| Crystal | Space group | Case | Theory | Remark | Volume per atom [Å³/atom] | measured |
|---|---|---|---|---|---|---|
| Nb5Pb | Cmmm | - | r²SCAN | - | 18.9 | - |
| Hf3TaAl2C2 | P3m1, trigonal | - | r2SCAN+SOC | - | 15.8 | - |
| VPdNi2Ge2 | P4mm | - | HSE | - | 13.2 | - |
| Ba2RuInO6 | Fm-3m, cubic | - | GGA-PBEsol | not the ground state | 13.6 | Ba2RuInO6 (P-3m1): volume 14.34 Å³/atom (diffraction) |
| SrCaPt2Ga | Imm2, orthorhombic | (010)-plane biaxial strain: -0.5% | HSE | - | 22.5 | - |
| CaSn2 | P-3m1, trigonal | - | LAK | - | 32.0 | - |
| KCoSe2 | R-3m, rhombohedral | - | r²SCAN | - | 21.2 | - |
| δ-Al3Ni2 | - | -1% [11-20] uniaxial strain | MACE-MPA-0 (machine-learned potential) | - | 13.8 | - |
| bismuth selenide bromide | P21/m, monoclinic | - | HSE06+D3 | - | 33.3 | - |
| Ta2PtAl3 | P3m1, trigonal | - | GGA-PBEsol | - | 16.3 | - |
| Zr3Se2 | I4/mmm, tetragonal | - | r2SCAN+rVV10 | - | 21.6 | - |
| Rb3CuI2 | Immm, orthorhombic | - | r2SCAN+D3(BJ)-ATM | - | 47.5 | - |
| Sb3Se2 | R-3m | - | DFT-LDA | - | 26.3 | - |
| GaAlPAs | R3m, rhombohedral | -2% [0001] uniaxial strain | DFT-LDA | - | 20.8 | - |
| Li2InAlSe2S2 | C2 | - | MACE-MPA-0 (machine-learned potential) | - | 23.2 | - |
| GaAl5P5As | Cm | - | optB88-vdW | - | 21.3 | - |
| ZnMoN2 | P63/mmc, hexagonal | (0001)-plane biaxial strain: +1% | DFT-LDA | - | 9.6 | - |
| Ti2AgAl3 | Cmmm | -0.75% biaxial strain in the (010) plane | HSE | - | 15.9 | - |
| Cs4H4TeSSe2 | Cm, monoclinic | - | r2SCAN+D3(BJ)-ATM+SOC | - | 34.0 | - |
| BaMgN12 | F222, orthorhombic | - | DFT-LDA | - | 13.0 | - |
| Mg2AgInS4 | I-42m, tetragonal | - | r²SCAN | - | 23.6 | - |
| trilithium niobate | I4/mmm, tetragonal | under an applied pressure of 1.5 GPa | r2SCAN+SOC | - | 8.8 | Li3NbO4 (C2/m) at ambient pressure: volume 9.39 Å³/atom (20 K, diffraction) |
| Hf2PdCu2 | I4/mmm, tetragonal | - | r²SCAN | - | 16.2 | - |
| zinc-blende boron monophosphide | - | -3.6% [001] uniaxial strain | BLYP | - | 11.9 | unstrained BP (F-43m): volume 11.77 Å³/atom (diffraction) |
| HfTiS4 | P-3m1, trigonal | - | SCAN+rVV10 | - | 20.8 | - |
| Pb6Se2S3 | C2, monoclinic | - | PET-OMat-S (machine-learned potential) | - | 29.3 | - |
| MoSnSSe3 | P3m1, trigonal | under an applied pressure of 1.5 GPa | r2SCAN+rVV10 | - | 21.8 | - |
| LaNaS2 | R3m, rhombohedral | - | SCAN0 | - | 26.2 | - |
| molybdenum(IV) telluride | P-6m2, hexagonal | - | vdW-DF3-opt2 | - | 28.2 | MoTe2 (P63/mmc): volume 24.96 Å³/atom (diffraction) |
| RbK2Ag3Sb2 | R-3m, rhombohedral | - | DFT-LDA | - | 28.6 | - |
| Zn2GaNO2 | Cmc21, orthorhombic | - | GGA-PBEsol | - | 11.7 | - |
| Sr2MgPbS4 | P2/m, monoclinic | - | r²SCAN | - | 25.0 | - |